{"compound": "rutile GeO2", "space_group": "P42/mnm, no. 136", "system": "-2% equibiaxial strain in (001)", "method": "DFT (PBE)", "unit cell dimension a [Å]": 4.396, "length of lattice vector c [Å]": 2.946, "density [g/cm³]": 6.102, "average nearest-neighbor distance ⟨d_NN⟩ [Å]": 1.900, "minimum distance from O to its nearest neighbors [Å]": 1.900, "longest O bond length in the first coordination shell [Å]": 1.905, "lab value": "unstrained GeO2 (P42/mnm): a = 4.396 Å (298 K, X-ray powder diffraction); unstrained GeO2 (α, tetragonal, P42/mnm): density 6.239 g/cm³ (293 K)"}
{"compound": "InRuSn4", "space_group": "I4/mcm, no. 140", "method": "SevenNet-l3i5 (machine-learned potential)", "elastic stiffness coefficient c44 [GPa]": 9.97}
{"compound": "Ga4Te2SeS", "system": "two-dimensional (2D) nanosheet, uniaxial ε = -2% along the shortest lattice translation", "method": "DFT-LDA", "ionization potential [eV]": 5.4}
{"compound": "Fe3Co4PtPd4", "space_group": "Pmm2, no. 25", "system": "-1.5% equibiaxial strain in (010)", "method": "vdW-DF2", "magnetic moment [μ_B/atom]": 1.4}
{"compound": "LuCrO3", "space_group": "R-3, no. 148", "system": "lattice parameters set to LaCrO3 values", "method": "HSE06 hybrid DFT", "computed band gap E_g [eV]": 3.5}
{"compound": "PtMn", "space_group": "P4/mmm, no. 123", "system": "uniaxial [001] strain of +2%", "method": "DFT (PBEsol)", "remark": "doubtful: the run may have ended in a false, metastable or unconverged electronic or spin state", "unit cell dimension a [Å]": 2.723, "length of lattice vector c [Å]": 3.770, "density [g/cm³]": 14.86, "average nearest-neighbor distance ⟨d_NN⟩ [Å]": 2.694, "minimum distance from Mn to its nearest neighbors [Å]": 2.694, "longest Mn bond length in the first coordination shell [Å]": 2.723, "lab value": "unstrained PtMn (β', CuAu I type (L1_0), P4/mmm): a = 2.83 Å (primitive tetragonal cell)"}
{"compound": "β′-ZnAg", "method": "DFT (PBEsol)", "density of electronic states g(E) within roughly 0.2 eV on either side of the Fermi level [states/eV per atom]": 0.243, "mean Fermi velocity ⟨v_F⟩ [10⁵ m/s]": 14.66, "G_H [GPa]": 26.95, "Hill Young's modulus E_H [GPa]": 74.96, "elastic stiffness coefficient c11 [GPa]": 121.2, "elastic stiffness coefficient c12 [GPa]": 110.7, "lab value": "C11 101.9 GPa (ultrasonic pulse-echo data of Matsuo 1980)"}
{"compound": "MnFe2Ni9", "space_group": "Cmmm, no. 65", "method": "PET-OMat-S (machine-learned potential)", "V/N [Å^3/atom]": 11}
{"compound": "TiSiO4", "space_group": "I-4, no. 82", "method": "GW (G₀W₀@PBE)", "computed band gap E_g [eV]": 7.1}
{"compound": "fcc Ru", "method": "optB88-vdW", "compression modulus [GPa]": 304, "lab value": "Ru (hcp, P63/mmc): bulk modulus 320.8 GPa"}
{"compound": "TiPtSi2", "space_group": "P21/m, no. 11", "system": "+2.25% equibiaxial strain in (001)", "method": "DFT (PBEsol)", "density of electronic states g(E) within roughly 0.2 eV on either side of the Fermi level [states/eV per atom]": 0.358, "E(ε) − E(0) [meV/atom]": 10.66, "avg. in-plane stress (+ = tension) [GPa]": 4.930}
{"compound": "Na2Te", "space_group": "Fm-3m, no. 225", "method": "DFT-LDA", "remark": "doubtful: it includes the strain energy of another functional's geometry", "relative energy vs. the P63/mmc polymorph [meV/atom]": -51.79}